First-principles data

[r2SCAN] Hf5Fe2Cu [Cmcm]: cell volume per atom = 17.9 Å³/atom
[r2SCAN] In16O23(O2) [P1], spin polarization neglected: cell volume per atom = 13.0 Å³/atom
[r2SCAN+U] Mg6MnV2O9 [C2/m]: magnetic moment = 0.00 μ_B/atom
[r2SCAN+U+rVV10] Cu2CoSbO5 [P-1]: enthalpy of formation = -1.13 eV atom⁻¹
[r2SCAN+U] Fe2ScMoO6 [R3]: cell volume per atom = 11.0 Å³/atom
[r2SCAN+D4] VZn2 [P6/mmm]: cell volume per atom = 14.2 Å³/atom
[r2SCAN+U] YNiNbO5 [Pc] (remark: the magnetic order is undecided): highest magnetic moment on any atom = 1.65 μ_B, spontaneous magnetization = 0.24 T, ferromagnetic stabilization energy relative to the lowest competing magnetic order = 0.0 meV per magnetic atom
[r2SCAN+rVV10] 3C-silicon carbide [F-43m]: cell volume per atom = 10.3 Å³/atom; vs measured: volume = 10.35 Å³/atom (diffraction)
[r2SCAN] HfCuAg2 [P4]: density = 10.87 g/cm3, energy relative to competing phases = 147 meV atom⁻¹, cohesive energy per atom = 3.95 eV atom⁻¹, Fermi-level density of states = 0.50 per eV per atom
[r2SCAN] Mg3GeO5 [Pmma]: density = 4.08 g/cm3, energy relative to competing phases = 51 meV atom⁻¹, cohesive energy per atom = 5.19 eV atom⁻¹
[r2SCAN] Co4Rh4IrBe3 [P4/mmm]: density = 10.50 g/cm3, cohesive energy per atom = 5.23 eV atom⁻¹, Fermi-level density of states = 0.638 per eV per atom
[r2SCAN+U] CuFeRh4O8 [F-43m]: density = 7.08 g/cm3
[the RPA on formation and cohesion (on r2SCAN's orbitals)] Sc2TaN3 [P63/mmc]: random-phase-approximation (RPA) formation energy = -1.88 eV atom⁻¹, E_coh (RPA) = 6.92 eV atom⁻¹
[HSE06] Ge2TcO6 [Pnnm]: calculated direct band gap = 2.90 eV, density = 6.36 g/cm3, energy relative to competing phases = 20 meV atom⁻¹
[r2SCAN] Hf4Mo5Mn3 [P-6m2]: highest magnetic moment on any atom = 3.17 μ_B, spontaneous magnetization = 0.00 T, spin polarization ratio at the Fermi energy (absolute value) = 0.00 %, ferromagnetic stabilization energy relative to the lowest competing magnetic order = -111.1 meV per magnetic atom
[r2SCAN+U] orthorhombic perovskite CeMnO3: energy by which the lowest altermagnetic ordering is favored over its best non-AM competitor = -34.6 meV per magnetic atom